DFT results

r2SCAN meta-GGA gives TiCoAl [#189] a calculated band gap of 0.0 eV. GW (G0W0@HSE06) predicts that Sr2NbVO6 [#87] has a calculated smallest valence-to-conduction band separation at the same k-point of 2.01 eV, a calculated E_g^SOC of 1.92 eV, a QP weight at the VBM of 0.73 and a spectral weight of the quasiparticle peak at the CBM of 0.78. r2SCAN meta-GGA gives Ti4GaC2 [#63] a distance between the nearest titanium and carbon atoms of 2.10 angstrom and a distance between the nearest titanium and gallium atoms of 2.58 angstrom. r2SCAN meta-GGA gives SrRhO2 [Cmcm] a distance between the nearest rhodium and oxygen atoms of 2.02 angstrom and a distance between the nearest strontium and oxygen atoms of 2.55 angstrom. r²SCAN+rVV10 predicts that Ca2InBiAs [#11] has a size of the Bi NMR quadrupolar coupling C_Q of 735 MHz, a highest-frequency Bi NQR line of 120 MHz, a principal EFG component V_zz at the As site of 12.7 ×10²¹ V/m², an EFG asymmetry parameter η at the As site of 0.34, a size of the As NMR quadrupolar coupling C_Q of 95.5 MHz and a highest-frequency As NQR line of 48.7 MHz. r²SCAN+U gives h-ytterbium manganite a total magnetic moment per atom of 0.5 μB per atom. As measured, Rb2PtI6 (Fm-3m) has an optical gap of 1.33 eV (powder). HSE06 hybrid DFT gives vacancy-ordered double perovskite rubidium hexaiodoplatinate(IV) a calculated band gap of 1.0 eV. r2SCAN meta-GGA gives yavapaiite-type BaGe(PO4)2 [#12] a hole effective mass along the b axis of 1.3 m_e, a m_h* (32° from c) of 2.2 m_e and a hole effective mass at 32° from the a* axis of 19 m_e. r2SCAN meta-GGA predicts that Ti2AlC [#166] has a product of resistivity and electron mean free path along the least favourable axis of 64.9 ×10⁻¹⁶ Ω m². r2SCAN meta-GGA predicts that Sr4Pd5P5 [Cmcm] has a product of resistivity and electron mean free path along the least favourable axis of 41.5 ×10⁻¹⁶ Ω m². r²SCAN+rVV10 gives HoUSe4 [C2/m] a DOS effective mass m*_DOS (holes) of 1.9 m_e, an effective density of states in the valence band at 300 K of 6.5e+19 cm^-3 and a splitting between the top valence band and the next same-spin band of 0.08 eV. r2SCAN meta-GGA predicts that SrMg2 [#227] has a Sr-4d N(E_F) per eV per Sr atom of 1.26. r2SCAN meta-GGA predicts that Na3Cd2SbO6 [#12] has an elastic modulus c44 of 33.1 GPa, an elastic modulus c55 of 40.8 GPa, an elastic modulus c66 of 59.7 GPa, an elastic modulus c15 of 9.5 GPa, an elastic modulus c25 of -5.9 GPa and an elastic modulus c35 of -0.4 GPa. r2SCAN meta-GGA gives Rb2RhF5 [#123] a mean Bader charge on rubidium atoms of 0.92 e, a mean Bader charge on rhodium atoms of 1.66 e and a mean Bader charge on fluorine atoms of -0.70 e. r²SCAN+rVV10 predicts that RbSrSnSe3 [#63] has an enthalpy of formation of -1.3 eV atom⁻¹. r2SCAN meta-GGA predicts that sodium europium double molybdate [#82] has a m_e* (DOS) of 20 m_e, a N_C (300 K) of 2.3e+21 cm^-3, an energy offset of the next same-spin conduction band of 3.04 eV, a spin splitting between the conduction band edges of 3.13 eV, a hole eff. mass of 4.0 m_e and a DOS effective mass m*_DOS (holes) of 3.6 m_e. r2SCAN meta-GGA gives Sc2Pd2Zn3 [#12] a width of the hyperbolic region of 0.00 eV and a ⟨ε_2^inter⟩ (800–2500 nm) of 41. r2SCAN meta-GGA gives La2RuZn2 [#12] a number of electrons in occupied 5d states per La atom of 2.5, a DOS-weighted average of E − E_F over occupied La 5d states of -1.87 eV, a number of electrons in occupied 4f states per La atom of 0.2, a DOS-weighted average of E − E_F over occupied La 4f states of -1.40 eV, a number of electrons in occupied 4d states per Ru atom of 7.6 and a DOS-weighted average of E − E_F over occupied Ru 4d states of -1.85 eV. r²SCAN+rVV10 shifted to the HSE06 gap gives AgGaP2Se6 [#61] a calculated absorption onset relative to the band gap of 0.24 eV, a photon energy at which the direct absorption coefficient reaches 10 μm⁻¹ of 3.06 eV, an α_dir(589 nm) of 0.00 per μm and a η_max of an ideal 0.5 μm thick solar cell (direct transitions only) of 8.0 %. r2SCAN meta-GGA gives FeCo4Ir [P4/mmm] a shear modulus μ of 111 GPa, a tensile modulus of 284 GPa, a Poisson's ratio ν of 0.28, a density of 11.3 g/cc, a bulk modulus −V(∂P/∂V) of 216 GPa and a universal anisotropy index A^U of 1.1. r²SCAN+rVV10 predicts that Ag4CuSe4 [#1] has a principal EFG component V_zz at the Cu site of -1.47 ×10²¹ V/m², an EFG asymmetry parameter η at the Cu site of 0.85, a size of the Cu NMR quadrupolar coupling C_Q of 7.80 MHz and a highest-frequency Cu NQR line of 4.34 MHz. r²SCAN+rVV10 predicts that KNaGe2Br6 [#15] has a Br 4p-band center vs. VBM (occupied states) of -2.21 eV. r2SCAN meta-GGA gives BaNi2Ge [#166] a product of resistivity and electron mean free path along the least favourable axis of 70.2 ×10⁻¹⁶ Ω m². r2SCAN meta-GGA predicts that La2Au3Ga [#44] has an Im ε_inter at ħω = 0.5 eV of 89, an Im ε_inter at ħω = 0.75 eV of 45, an Im ε_inter at ħω = 1 eV of 39, an Im ε_inter at ħω = 1.25 eV of 23, an Im ε_inter at ħω = 1.5 eV of 15 and an Im ε_inter at ħω = 2 eV of 12.